DFT results

Crystal & Space group & System & Functional & Computed lowest direct bandgap [eV] & expt. \\
\hline
LaY2LuO6 & Cm & +1.5% biaxial strain in the (100) plane, other dimensions held & DFT (PBE) & 3.677 & - \\
cubic TaYBa$_2$O$_6$ & - & -1% uniaxial strain along [110] & DFT (r2SCAN) & 3.870 & unstrained TaYBa2O6 (Fm-3m): band gap = 4.6 eV (powder, diffuse reflectance) \\
tetragonal HfSnO$_2$S & P4/mmm & at 6 GPa & DFT (PBEsol) & 0.496 & - \\
rhombohedral GaScN$_2$ & R-3m & - & GW (G0W0@PBE) & 3.721 & - \\